Computed values

When Ge1 O2 [No. 12] is calculated with GGA-PBEsol, the cell volume per atom is 10 Å³/atom. Experimentally, Ge1 O2 (P42/mnm) has a volume of 9.26 Å³/atom (diffraction). When Al2 Mg1 Pd5 [No. 69] is calculated with r²SCAN, the cell volume per atom is 15 Å³/atom. When Ag4Zn4Al3GaTe12 [P1] is calculated with r²SCAN, the cell volume per atom is 30 Å³/atom. When Al3 Nb1 Ti2 [No. 164] is calculated with PET-OMAD-S (machine-learned potential), the cell volume per atom is 16 Å³/atom. When Ag2 Ni1 Zn5 [No. 139] is calculated with MACE-MPA-0 (machine-learned potential) (remark: doubtful: it relaxed to a cell whose proportions differ from the given one's by over 8%), the cell volume per atom is 15 Å³/atom. When Cs3 K2 Rb1 Sb2 [No. 156] is calculated with PET-MAD-S 1.6+D3(BJ) (machine-learned potential), the cell volume per atom is 49 Å³/atom. When TaMo [I4/mmm] is calculated with CHGNet 0.3.0 (machine-learned potential), the cell volume per atom is 17 Å³/atom. When Bi2Sb2Se3Te3 [P2/m] is calculated with DFT-LDA, the cell volume per atom is 29 Å³/atom. We ran DFT-LDA on Pu1 Te2 [No. 129] and found that its cell volume per atom is 27 Å³/atom. When Lu2C3N6 [R32] is calculated with r²SCAN, the cell volume per atom is 15 Å³/atom. As measured, it has a volume of 15.16 Å³/atom (293 K, diffraction). When Al2 La3 Mg1 [No. 164] is calculated with GGA-PBEsol, the cell volume per atom is 27 Å³/atom. When Sn2Si3GeSe12 [P1] is calculated with GGA-PBEsol, the cell volume per atom is 27 Å³/atom.